Compound & Space group & Case & experiment & Theory & Remark & Result \\
\hline
MgCuTe$_{2}$ & P3m1, trigonal & - & - & PBEsol & - & density of states N(E) averaged over approximately E$_{F}$ ± 0.4 eV 0.536 states/eV per atom \\
Pb$_{2}$ZrTiO$_{6}$ (PZT 50/50) & P4mm, tetragonal & (001)-plane biaxial strain: -2% & - & HSE06 & doubtful: it includes the strain energy of another functional's geometry & strain energy E$_{s}$ 3.033 meV atom⁻¹ \\
Al$_{2}$In$_{2}$BiAs$_{2}$Sb & Pmm2, orthorhombic & - & - & HSE06 & doubtful: the step to a band edge, which was taken from another method's bands, may not hold here & calculated band-gap energy 0.00 eV \\
AlN & Fm-3m & - & AlN (P63mc): volume = 10.43 Å³/atom (diffraction) & PET-OMAD-S (machine-learned potential) & - & volume per atom 8.3 A^3/atom \\
body-centered cubic elemental silver & - & - & - & PBEsol & - & mean Fermi speed 13.77 10⁵ m/s \\
Mg$_{2}$CdZnSe$_{4}$ & P3m1, trigonal & - & - & r2SCAN & - & electron effective mass 0.16 m₀ \\
MnSiSb$_{2}$ & P3m1, trigonal & (0001)-plane biaxial strain: -1.5% & - & PBEsol & - & density of states N(E) averaged over approximately E$_{F}$ ± 0.2 eV 0.480 states/eV per atom; mean Fermi speed 4.082 10⁵ m/s; spin polarisation of the electronic states near the Fermi level -41.90 %; highest spin magnetic moment among all atomic sites 3.200 μ_B \\
RuCo3Si8 & R-3m & - & - & r2SCAN & - & E$_{form}$ -0.38 eV per atom \\
TaMnB$_{4}$ & R3m, rhombohedral & +2% (0001) biaxial strain, out-of-plane dimension fixed & - & PBE & - & calculated band-gap energy 0.00 eV \\
AgAu2Sn & Pmm2 & - & - & MACE-MPA-0 (machine-learned potential) & - & bulk modulus K 81 GPa \\
cubic titanium monoboride & Fm$\bar{3}$m, cubic & using the TiC cell parameters & unstrained TiB (phase not stated): Young's modulus = 371 GPa (reinforcing phase in titanium alloy) & MACE-MPA-0 (machine-learned potential) & - & Hill shear modulus 132.9 GPa; VRH-averaged elastic modulus E 353.6 GPa; C$_{11}$ 696.1 GPa; C$_{12}$ 171.5 GPa; C$_{44}$ 81.24 GPa; ν$_{VRH}$ 0.330 \\
3R-MoS2 & R3m & at 0.5 GPa & MoS2 (3R, R3m) at ambient pressure: density = 5.0098 g/cm³ (single crystal); MoS2 (molybdenite-3R, R3m) at ambient pressure: a = 3.16, c = 18.45 Å & PBE+D3(BJ) & - & lattice parameter a 3.148 Å; unit-cell edge length c 17.83 Å; density ρ 5.212 g cm⁻³; mean nearest-neighbor separation 2.397 Å; minimum first-shell distance around S 2.396 Å; longest S–neighbour distance in the first coordination sphere 2.398 Å \\
Nb$_{2}$O$_{5}$ (niobium(V) oxide) & Pmmn, orthorhombic & - & Nb2O5 (phase not stated): density = 4.5 g/cm³ & r2SCAN & - & density ρ 4.495 g cm⁻³; mean nearest-neighbor separation 1.855 Å; lattice parameter a 3.822 Å; unit-cell parameter b 12.92 Å; unit-cell edge length c 3.976 Å; min. NN distance for Nb 1.776 Å \\
SiSn$_{2}$GeO$_{8}$ & Cmm2, orthorhombic & - & - & r2SCAN & - & calculated lowest direct band-gap energy E$_{dir}$ 2.278 eV \\
ordered PtGe$_{0.25}$Si$_{0.75}$ & Pm, monoclinic & - & - & LAK & doubtful: it includes the strain energy of another functional's geometry & E$_{form}$ -0.55 eV per atom \\
Hf3S4Se2 & - & sheet, +1% uniaxial strain in its plane, at right angles to a shortest lattice vector, other dimensions held & - & PBE & - & mean nearest-neighbor separation 2.577 Å; height difference Δz between the highest and lowest atoms 3.278 Å; minimum first-shell distance around Hf 2.538 Å; longest Hf–neighbour distance in the first coordination sphere 2.695 Å \\
PdAs$_{2}$ (palladium diarsenide) & Pa$\bar{3}$, cubic & - & volume = 17.81 Å³/atom (diffraction) & r2SCAN & - & volume per atom 18.3 A^3/atom \\
Mo2CoNi2 & I4mm & - & - & PW91 & - & density of states N(E) averaged over approximately E$_{F}$ ± 0.2 eV 1.024 states/eV per atom; spin polarisation of the electronic states near the Fermi level -47.42 %; highest spin magnetic moment among all atomic sites 1.159 μ_B \\
ordered W$_{0.75}$Mo$_{0.25}$O$_{3}$ & I4mm, tetragonal & under 12 GPa & - & MACE-MPA-0 (machine-learned potential) & - & volume per atom 13.6 A^3/atom \\
ordered Ga$_{0.5}$Al$_{1.5}$O$_{3}$ & Pm, monoclinic & (001)-plane biaxial strain: +0.8% & - & PET-OMAD-S (machine-learned potential) & - & strain energy E$_{s}$ 1.950 meV atom⁻¹; average of the two in-plane principal stresses (tension taken as positive) 4.089 GPa \\
NaLiAl$_{2}$O$_{4}$ & Pc, monoclinic & (100)-plane biaxial strain: +1% & - & PBE & - & hole effective mass (harmonic mean over directions) 2.843 m₀; strain energy E$_{s}$ 0.513 meV atom⁻¹; average of the two in-plane principal stresses (tension taken as positive) 0.823 GPa \\
CoAg & P$\bar{6}$m2, hexagonal & -2% uniaxial strain parallel to [11$\bar{2}$0] & - & MACE-MPA-0 (machine-learned potential) & - & strain energy E$_{s}$ 3.050 meV atom⁻¹; uniaxial tensile stress (negative in compression) -3.467 GPa \\
ordered Mg$_{0.25}$Zn$_{0.75}$O & P3m1, trigonal & -3% [0001] uniaxial strain, lateral dimensions fixed & - & PBEsol & without LO-TO splitting & top zone-centre optical mode 596 cm⁻¹ \\
Cs$_{2}$SnI$_{6}$ (cesium hexaiodostannate) & Fm$\bar{3}$m, cubic & -1% uniaxial strain parallel to [001] & - & LDA (VWN) & - & calculated band-gap energy 0.00 eV \\